First-principles data

In2SnTe3S2 (P1) by DFT (PBEsol) (remark: doubtful) -> effective mass of electrons 0.18 m₀
orthorhombic Cu2GeSe3 by PET-OMat-S (machine-learned potential) -> mean atomic volume 22.3 Å³/atom [experiment: Cu2GeSe3 (Cc): volume 21.48 Å³/atom (293 K, diffraction)]
ZnHfO3 (R-3, No. 148) by DFT (PBEsol) -> mean atomic volume 11.4 Å³/atom
WS3 (Pmma) by DFT (PBEsol) -> calculated band gap Eg 0.00 eV
Mg3ZnGe4As8 (P1, No. 1) by DFT (PBEsol) -> effective mass of electrons 0.06 m₀
Sc6WO12 (R-3, No. 148) by AM05 -> calculated band gap Eg 3.14 eV
SrSn2Te3 (P-3m1, No. 164) by GLLB-SC -> effective mass of electrons 0.20 m₀
TeSe3O12 (P2), +1.5% shear strain between [001] and [010] by DFT (PBEsol) -> lowest optical phonon frequency at Γ (imaginary shown as negative) 63.77 cm⁻¹